G0W0 with the Wannier-Mott model (from r2SCAN) gives CsYCdSe3 (Cmcm) (remark: with the binding by the Wannier-Mott model) a calculated optical gap by G0W0 and the Bethe-Salpeter equation of 3.62 eV. In experiments on it, the optical gap is 2.54 eV (for light along the 11.1 Å axis, at an unstated temperature, by optical absorption, on a single crystal).

G0W0 with the Bethe-Salpeter equation (from r2SCAN) predicts that boron thiophosphate (BPS4) (P21) (remark: estimated for the indirect exciton, with the direct one at 3.80 eV) has a calculated optical gap by G0W0 and the Bethe-Salpeter equation of 3.69 eV. As measured, BPS4 (alloy, Ibam) has a band gap of 3.3 eV (UV-vis-NIR spectroscopy).

G0W0 with the Wannier-Mott model (from r2SCAN) gives Pr2SiO4Te (Pbcm) (remark: with the binding by the Wannier-Mott model; 4f levels left out) a calculated optical gap by G0W0 and the Bethe-Salpeter equation of 3.51 eV and an energy of the lowest direct exciton by G0W0 and the Bethe-Salpeter equation of 3.51 eV.

G0W0 with the Bethe-Salpeter equation (from r2SCAN) predicts that layered alpha-lithium metaaluminate (remark: estimated for the indirect exciton, with the direct one at 9.45 eV) has a calculated optical gap by G0W0 and the Bethe-Salpeter equation of 9.34 eV.

G0W0 with the Bethe-Salpeter equation (from r2SCAN) predicts that Zr24Sn7RuO64 (P-43m) has a calculated optical gap by G0W0 and the Bethe-Salpeter equation of 1.71 eV and a calculated binding energy of the exciton that the optical gap counts of 1.89 eV.

G0W0 with the Bethe-Salpeter equation (from r2SCAN) predicts that Sn2(AsO4)(PO4)(OH)2·2H2O (P1) has a calculated optical gap by G0W0 and the Bethe-Salpeter equation of 5.95 eV, an energy of the lowest direct exciton by G0W0 and the Bethe-Salpeter equation of 5.97 eV and a calculated binding energy of the exciton that the optical gap counts of 0.83 eV.

G0W0 with the Bethe-Salpeter equation (from r2SCAN) gives Na2Ba4O5 (R-3m) a calculated optical gap by G0W0 and the Bethe-Salpeter equation of 3.99 eV, an energy of the lowest direct exciton by G0W0 and the Bethe-Salpeter equation of 4.05 eV and a calculated binding energy of the exciton that the optical gap counts of 0.60 eV.